Computed values

When TaTiRu2 in P4/mmm (+3% (100) biaxial strain, out-of-plane dimension fixed) is calculated with LAK, the calculated band gap is 0.0 eV.
When RbMnPBr in Cc is calculated with DFT (PBEsol) (remark: not the ground state), the largest spin moment on one atom is 2.000 μB.
When a sheet of TiSe2 (on the lattice of TaSe2) is calculated with DFT-LDA, the density of states within about 0.2 eV of the Fermi level is 0.328 states/eV per atom.
We ran rigid-ion Morse (force field) on CaSrSn2O6 in P4/mmm (remark: without LO-TO splitting) and found that its top optical phonon is 783 cm-1.
We ran PBE+U on cubic SrTiO3 (+0.8% uniaxial strain parallel to [111]) and found that its volume is 12 Å³/atom. Experimentally, unstrained SrTiO3 (Pm-3m) has a volume of 11.85 Å³/atom (diffraction).
When CoAgSn2 in Pmn21 is calculated with DFT (PBE), the volume is 20 Å³/atom.
We ran DFT (PBE) on Mn2CoNi in Pmmm and found that its volume is 11 Å³/atom.
We ran PET-MAD-S 1.6 (machine-learned potential) on o-Ni4B3 ((001)-plane biaxial strain: -3%) and found that its volume is 8 Å³/atom. When unstrained Ni4B3 (Pnma) is measured, the volume is 8.36 Å³/atom (diffraction).
When cubic WO3 (+0.8% uniaxial strain parallel to [001]) is calculated with PBE0@PBE, the calculated smallest direct gap is 3.803 eV. As measured, unstrained WO3 (P21/c) has a smallest direct gap of 3.5 eV (direct optical gap, photoelectrochemical).
We ran PET-OMat-S (machine-learned potential) on Pb2TeS in R-3m and found that its lowest optical phonon at the zone centre (negative if imaginary) is 19.51 cm⁻¹.
When a sheet of InSbSeTe2 is calculated with LAK (remark: doubtful), the electron affinity is 4.7 eV.
When SiCO4 in P21 ((010)-plane biaxial strain: +0.8%) is calculated with r2SCAN meta-GGA, the lattice constant a is 4.392 Å, the lattice constant b is 7.440 Å, the lattice constant c is 4.517 Å, the density is 2.679 g/cm³, the mean distance to the nearest neighbour is 1.414 Å and the shortest distance from C to its first shell of neighbours is 1.365 Å.
We ran DFT (PBEsol) on Ba2TiVS6 in P-3m1 (+2.25% biaxial strain in the (0001) plane) and found that its mean in-plane stress, positive in tension is 2.384 GPa.
We ran DFT (PBE) on Sr2ScSbO6 in I4/m and found that its mean electron mass is 0.60 m_e.
When CsYCdSe3 in Cmcm is calculated with DFT (PBE), the lattice constant a is 4.302 Å, the lattice constant b is 16.36 Å, the lattice constant c is 11.21 Å, the density is 4.809 g/cm³, the mean distance to the nearest neighbour is 2.865 Å and the shortest distance from Cd to its first shell of neighbours is 2.622 Å. In experiments on it, a = 4.239, b = 15.819, c = 11.064 Å (153 K, diffraction, on the paper's own axes) and the density is 5.114 g/cm³ (orthorhombic, 153 K, calculated from X-ray cell).
When SiO2 in Ima2 (uniaxial strain ∥ [100]: +1.5%, transverse dimensions constant) is calculated with non-SCC DFTB (tight binding), the energy relative to the unstrained cell is 1.172 meV/atom and the uniaxial stress, positive in tension is 1.535 GPa.